First-principles data

r2SCAN+rVV10 predicts that Ba2CdAs2 in Ibam, orthorhombic has a net magnetization of 0.0 μB per atom.

DFT-HSE06 predicts that AgBe2InTe4 in I-42m, tetragonal has a calculated direct band gap of 2.08 eV.

DFT-HSE06 predicts that LiNbBr6 in R-3, rhombohedral has a calculated direct band gap of 2.21 eV.

RPBE predicts that alpha-MoO3 (compare: structure) has a V0 (RPBE) of 16.78 Å³ per atom and an energy of formation E_f at the RPBE level of -1.809 eV atom⁻¹. Experiment gives it a volume of 12.68 Å³/atom (diffraction) and a formation enthalpy of -745.2 kJ/mol (molybdite, 298 K).

r2SCAN+rVV10 predicts that CsFeCrF7 in P2_1, monoclinic has a V/N of 15 Å³ per atom.

a test of r2SCAN+U's magnetic order (no splitting calculated) predicts that Ca2MnGaO5 in Ima2 has an average altermagnetic splitting ⟨ΔE⟩ from HSE06 of 0.000 eV.

HSEsol gives LiSbSe2 in P-3m1, trigonal a formation energy of -0.7 eV atom⁻¹.

DFT-PBE gives HgSe in Pnma, orthorhombic a formation energy of -0.2 eV atom⁻¹. Measurements on HgSe (F-43m) find a formation enthalpy of -10.4 kcal/mol, or -0.225 eV/atom (298 K).

r2SCAN+U gives Ho2NiMnO6 double perovskite (remark: 4f moments left out) a net magnetization of 0.5 μB per atom.

HSEsol predicts that SrAuF in P4/nmm, tetragonal has a V/N of 20 Å³ per atom.

DFT-PBE predicts that MgSiO3 ilmenite has a net magnetization of 0.0 μB per atom.

r2SCAN+rVV10 gives Ta2BSe2 in R-3m, rhombohedral a V/N of 17 Å³ per atom.

r2SCAN+rVV10 gives BaCu2O3 in Cmmm, orthorhombic a ρ_calc of 5.88 g/cc, an E_hull (compound itself excluded from the hull) of 15 meV/atom and a crystal binding energy relative to isolated atoms of 4.70 eV atom⁻¹.

DFT-HSE06 predicts that NaAuF2 in P6_222, hexagonal has a formation energy of -1.7 eV atom⁻¹.

DFT-r2SCAN gives TiTaN2 in R-3m, rhombohedral a V/N of 10 Å³ per atom.

r2SCAN+rVV10 predicts that Cs2HgCdF6 in Fm-3m, cubic has a V/N of 18 Å³ per atom.